Calculated properties

DFT-PBEsol gives Bi substituting for Pb in tetragonal PbTiO3 [P4mm] (1 in 6) a lattice constant a of 3.898 Å, a lattice constant c of 4.120 Å, a mean distance from the doped site to its 8 nearest neighbours of 2.540 Å and a change in volume per atom of -0.586 %. PET-MAD-S 1.6 (machine-learned potential) predicts that a neutral Mg-on-Sc antisite defect in cubic NaMg₄Sc [F4̄3m] (24-atom cell, chemical potentials of the pure elements) has a formation energy of -0.3 eV. DFT-PBEsol gives ilmenite CdTiO₃ [R3̄] a static dielectric constant of 22. In experiments on CdTiO3 (R-3), the static permittivity is 20 (powder, along c, infrared reflectance). revPBE predicts that Heusler Co₂FeSi (remark: doubtful) has a density of states within about 0.4 eV of the Fermi level of 0.783 states/eV per atom and a spin polarisation near the Fermi level of -48.71 %. DFT (LDA) gives a (10-10) film of Ti (about 13 Å thick, with Ta for the outermost Ti) a mean distance to the nearest neighbour of 2.663 Å, a height between the outermost atoms of 11.28 Å and a distance from a replaced site to the nearest atom of the rest of the film of 2.781 Å. DFT-PBE gives Al on the Si site in sinoite (Si₂N₂O) (sublattice concentration 1/12) (remark: doubtful: the moment doesn't fit the electron count, so bands are partly filled on this k-mesh) a net spin moment of the cell of 0.813 μB and a largest spin moment on one atom of 0.100 μB. DFT-PBEsol predicts that a neutral Se vacancy in Pb3S2Se [P-3m1] (24-atom cell) has a calculated gap between filled and empty levels of 0.000 eV. DFT-PBEsol gives a neutral Al-on-As antisite defect (site 3 of 6) in trigonal InGa₄AlAs₆ [P3m1] (36-atom cell, chemical potentials of the pure elements) a formation energy of 2.3 eV. DFT (r2SCAN) predicts that a neutral missing Hf atom in rhombohedral Hf₂CO [R3̄m] (28-atom cell, chemical potentials of the pure elements) has a formation energy of 1.8 eV. DFT (r2SCAN) predicts that the (100) surface of HfTi5N6 [C2/m] (4.5 Å film) has a work function of 3.1 eV. DFT-PBE gives a neutral missing Se atom in a sheet of ordered GaSe₀.₅S₀.₅ (calculated in a cell of 36 atoms) (remark: doubtful) an ionization energy of 5.8 eV. DFT (r2SCAN) predicts that the (1 0 0) face of orthorhombic HfNiGe₂ [Pmn2₁] (7.8 Å thick film) has a work function of 4.2 eV. DFT-PBE predicts that Mo on the Nb site in rhombohedral ordered LiTa₀.₅Nb₀.₅O₃ [R3] (sublattice concentration 1/4) (remark: doubtful) has a largest spin moment on one atom of 0.723 μB. DFT-PBE predicts that the neutral H interstitial in tetragonal CsBr [I4/mmm] ((001)-oriented, in-plane biaxial strain of -1.5%, supercell size 32 atoms) has a net spin moment of the cell of 1 μB. DFT (r2SCAN) predicts that a neutral missing Si atom (next to 1 Si) in tetragonal Ba₅Si₃ [P4/ncc] (calculated in a cell of 32 atoms) has a mean outward shift of the defect site's first shell of neighbours of -0.020 Å and a largest shift of a host atom of 0.297 Å. PET-MAD-S 1.6 (machine-learned potential) gives neutral interstitial Ba in orthorhombic Ba₂AlSb [Amm2] (32-atom cell, chemical potentials of the pure elements) a formation energy of 1.9 eV. DFT (r2SCAN) gives a neutral Si vacancy in MnSiO4 [Cmmm] (36-atom cell) (remark: doubtful: the moment doesn't fit the electron count, so bands are partly filled on this k-mesh) a net spin moment of the cell of 0.519 μB and a largest spin moment on one atom of 2.697 μB. PBE+D3(BJ) predicts that the (001) surface of MgO [Fm-3m] (4.2 Å film) has an electron affinity of 2.0 eV. When MgO (Fm-3m) is measured, the electron affinity is 1 eV. DFT-PBEsol gives the (100) surface of PtGeSe [Pca21] (6.0 Å film) a mean distance to the nearest neighbour of 2.402 Å, a distance between the film's outermost nuclei of 4.359 Å and a shortest distance between two atoms of 2.400 Å. optB88-vdW predicts that RuO2 [P42/mnm] has a volume of 11 Å³/atom. Experiment gives RuO2 (P42/mnm) a volume of 10.46 Å³/atom (diffraction). DFT-PBE predicts that a neutral La-on-Nb antisite defect (site 2 of 2) in monoclinic LaYNb₂O₈ [C2] (calculated in a cell of 24 atoms) has a net spin moment of the cell of 2 μB and a largest spin moment on one atom of 0.313 μB. DFT (r2SCAN) gives rock-salt ZrN [Fm-3m] a lattice constant a of 4.588 Å, a density of 7.239 g/cm³, a mean distance to the nearest neighbour of 2.294 Å and a mean distance from Zr to its 6 nearest neighbours of 2.294 Å. Experiment gives ZrN (Fm-3m) a = 4.567 Å (NaCl type) and a density of 7.09 g/cm³ (cubic, 298 K). DFT-PBE gives the (11-20) surface of Cd2SSe [P3m1] (6.4 Å film) an electron affinity of 4.1 eV. PET-MAD-S 1.6 (machine-learned potential) gives As on the Si site (site 1 of 8) in trigonal GeSi₂ [P3m1] (sublattice concentration 1/32) a substitution energy of 0.3 eV. DFT-PBE gives a (0001) film of Ge₃N₄ (≈8 Å thick, N → P substitution at the outermost N sites) an ionization energy of 5.7 eV. MACE-MPA-0 (machine-learned potential) predicts that tetragonal ordered PbHf₀.₅Zr₀.₅O₃ [P4/mmm] has a bulk modulus of 166 GPa. vdW-DF-cx predicts that the neutral Cu interstitial in monoclinic GeSi₂N₄ [P2₁/m] (28-atom cell, chemical potentials of the pure elements) (remark: doubtful: it includes the strain energy of another functional's geometry) has a formation energy of 3.6 eV. PBE+D3(BJ) gives a sheet of monoclinic ordered In₀.₅Ga₀.₅Se [Cm] (3 layers thick) a hole mass (harmonic mean over directions) of 1.893 m_e. DFT (LDA) gives In2NP [P3m1] a density of states within about 0.2 eV of the Fermi level of 0.131 states/eV per atom. DFT-PBEsol predicts that the (0 0 1) face of γ-LiAlO₂ (7.8 Å thick film) has a surface energy of 1.7 J/m2. DFT-PBE predicts that the (112̄0) face of rhombohedral CoAg [R3̄m] (5.4 Å thick film) has a surface energy of 1.1 J/m2. PBE+D3 gives a sheet of In3GaSe4 [Pm] (2 layers) a mean electron effective mass of 0.15 m_e.